Ti3AlC2 (P63/mmc); DFT-PBE (remark: doubtful: the average over energy may be far from the value at the Fermi level itself, and can even change the other way); density of electronic states g(E) within roughly 0.4 eV on either side of the Fermi level 0.320 states/eV per atom
Ti2TaMo3 (Cmmm), (010) surface, 4.6 Å film; DFT-PBEsol; density of electronic states g(E) within roughly 0.2 eV on either side of the Fermi level 1.418 states/eV per atom
cubic ordered Ta0.5Nb0.5 (110) (#221), 13.9 Å film; DFT-PBEsol; average nearest-neighbor distance 2.781 Å; extent of the slab's atomic coordinates along the surface normal 11.43 Å; minimum atomic pair distance r_min 2.741 Å
rhombohedral BN; DFT (LDA); average volume per atom 8.6 A^3/atom [experiment: BN (F-43m): volume 5.91 Å³/atom (diffraction)]
hexagonal WS2 (#194), atomically thin sheet, 2 layers; rVV10 (remark: doubtful); electron band mass 0.65 m_e
W3SeS5, atomically thin sheet; PET-OMAD-S+D3(BJ) (machine-learned potential) (remark: doubtful: the cell and its end members may not have kept one structure); mixing enthalpy ΔH_mix with respect to WSe2 and WS2 in the same 2D structure -2.028 meV per atom
zinc-blende AlP (F-43m), (110) surface, 15.5 Å film; r2SCAN+D3(BJ); electron affinity (EA) 4.48 eV
monoclinic Mg2MnB6 (#12); SevenNet-0 (machine-learned potential); lowest optical-branch frequency at the BZ center (negative for an imaginary mode) 170.4 cm⁻¹
monoclinic InGa2N3 (#8), neutral Ga vacancy (VGa) (site 1 of 4), 24-atom cell, from the pure elements; DFT-r2SCAN (remark: doubtful: it includes the strain energy of another functional's geometry); defect formation energy 7.47 eV
orthorhombic TaTiO4 (#65); DFT-PBE; enthalpy of formation -2.85 eV atom⁻¹
orthorhombic InS (001), 3.9 Å film; DFT-PBEsol; average nearest-neighbor distance 2.520 Å; extent of the slab's atomic coordinates along the surface normal 2.932 Å; minimum atomic pair distance r_min 2.520 Å
hexagonal Ti7Nb3Si6 (#189), substitutional Ta impurity at the Ti site (TaTi) (8-fold site), 7.14% Ta; DFT-r2SCAN; a 7.491 Å; cell length c 5.116 Å; average bond length at the dopant site (8 nearest neighbors) 2.633 Å; atomic volume change ΔΩ/Ω_0 0.431 %
orthorhombic ordered Zr0.25Ti0.75S2 (#65); MACE-MPA-0+D3(BJ) (machine-learned potential); average volume per atom 19.8 A^3/atom
hexagonal AuCo2Sn (#187), substitutional Pd impurity at the Au site (PdAu), 12.5% Pd; DFT-PBEsol; density of electronic states g(E) within roughly 0.4 eV on either side of the Fermi level 1.139 states/eV per atom; DOS spin polarization near E_F -56.07 %; M_tot per cell 18.57 μB; largest single-site spin moment (m_max) 1.195 μB
orthorhombic CaCl2 (#58), substitutional S impurity at the Cl site (SCl), 6.25% S; DFT-PBEsol; M_tot per cell 0.999 μB; largest single-site spin moment (m_max) 0.503 μB
cubic Zn4SO3 (#221); AM05; average volume per atom 11.3 A^3/atom
rhombohedral ordered Hg0.5Zn0.5Te (#160); DFT-PBEsol; enthalpy of formation -0.25 eV atom⁻¹
tetragonal ordered Sn0.0625Ge0.0625Si0.875 (#115), neutral Si vacancy (VSi) (site 1 of 4), 64-atom cell; DFT-PBE; average displacement of first-nearest-neighbor atoms away from the defect site -0.355 Å; largest displacement of a host atom 1.235 Å
tetragonal SrAu2O4 (#88); rSCAN; theoretical largest eigenvalue gap in the neighborhood of the Fermi level 1.865 eV; theoretical E_LUMO − E_HOMO 1.865 eV
rhombohedral ordered Sn0.2Ge0.8Se0.2Te0.8 (#160); PET-OMAD-S (machine-learned potential); average volume per atom 26.2 A^3/atom
monoclinic Fe3NiB4 (#6); SevenNet-0 (machine-learned potential); enthalpy of formation -0.39 eV atom⁻¹
monoclinic B6P5N (#8), neutral P vacancy (VP) (site 3 of 3), 36-atom cell, from the pure elements; LAK (remark: doubtful: it includes the strain energy of another functional's geometry); defect formation energy 5.00 eV
trigonal InGaAlN3 (#156), neutral H interstitial (H(i)), 24-atom cell, from the pure elements; PET-OMat-S (machine-learned potential); defect formation energy 1.31 eV
TaW5 (P2/m), (100) surface, 8.2 Å film; DFT (LDA); surface energy 4.13 J m-2